As2 Li1 Pd7 [I4/mmm]; r2SCAN; mean atomic volume: 15.8 Å3/atom
As4 F6 S4 [Pbcm]; r2SCAN+rVV10; mean atomic volume: 19.1 Å3/atom; vs measured: volume = 19.96 Å³/atom (diffraction)
As1 Pt1 S1 [Pbcn]; HSE06+D3; mean atomic volume: 19.1 Å3/atom
Bi2 Ca1 Pt1 [P4/nmm]; r2SCAN+rVV10; mean atomic volume: 25.8 Å3/atom